First-principles data

| Formula | Space group | Functional | V/N [A^3/atom] | observed |
|---|---|---|---|---|
| scandium tin telluride (Sc₂SnTe) | R3̄m, No. 166 | r2SCAN meta-GGA | 25.8 | - |
| FeSb₃O₇ | P2₁, No. 4 | r2SCAN meta-GGA | 13.2 | - |
| barium vanadium oxide (BaV₃O₈) | P2₁/m, No. 11 | r2SCAN meta-GGA | 13.4 | - |
| Ca-Pd-Zn compound Ca₃PdZn₂ | Pnma, No. 62 | r2SCAN meta-GGA | 26.0 | - |
| indium orthovanadate-V | - | r2SCAN meta-GGA | 11.0 | InVO4 (Cmcm): volume 13.53 Å³/atom (diffraction) |
| lithium iron arsenide | P4/nmm, No. 129 | r2SCAN meta-GGA | 15.7 | volume 14.94 Å³/atom (100 K, diffraction) |
| Fe8Al2Si | R-3m | r2SCAN meta-GGA | 11.8 | - |
| Cu₂ZnSiSe₂S₂ | C2, No. 5 | r2SCAN meta-GGA | 19.5 | - |
| Na-Cd-In compound Na₂CdIn | Pmma, No. 51 | r2SCAN meta-GGA | 24.0 | - |
| Nb-Ru compound Nb₈Ru | Fmmm, No. 69 | r2SCAN+rVV10 | 17.3 | - |
| calcium platinum germanide (CaPtGe₂) | Immm, No. 71 | r2SCAN meta-GGA | 19.7 | - |
| BaAuP | P63/mmc | r2SCAN meta-GGA | 25.8 | - |
| alpha-zinc pyrovanadate | - | r2SCAN+rVV10 | 12.8 | Zn2V2O7 (C2/m): volume 12.71 Å³/atom (diffraction) |
| barium calcium bromide (BaCaBr₄) | P2/c, No. 13 | r2SCAN+rVV10 | 34.7 | - |
| Ge₄Se₃S | Pmn2₁, No. 31 | HSE06 hybrid DFT | 22.8 | - |
| Ag₂SiTe₂Se | Cmc2₁, No. 36 | r2SCAN meta-GGA | 28.4 | - |
| WC-type niobium mononitride | P6̄m2, No. 187 | r2SCAN meta-GGA | 10.9 | volume 10.44 Å³/atom (diffraction) |
| Hf-Cu-Al compound HfCu₂Al₅ | I4/mmm, No. 139 | r2SCAN meta-GGA | 14.9 | - |
| Na-Sn compound Na₂Sn | Cmcm, No. 63 | r2SCAN meta-GGA | 26.6 | - |
| sodium manganese tin sulfide (Na₂MnSnS₄) | P2/m, No. 10 | r2SCAN+rVV10 | 19.9 | - |
| Cu₃MgAs₄O₁₄ | P1, No. 1 | r2SCAN+U | 12.5 | - |
| lanthanum tantalum nitride (La₃Ta₂N₆) | I4/mmm, No. 139 | optB86b-vdW | 15.1 | volume 15.38 Å³/atom (293 K, diffraction) |
| SrLa₄ON₄ | I4/m, No. 87 | HSE06 hybrid DFT | 18.3 | - |
| Sc3IrO | Cmcm | r2SCAN meta-GGA | 16.1 | - |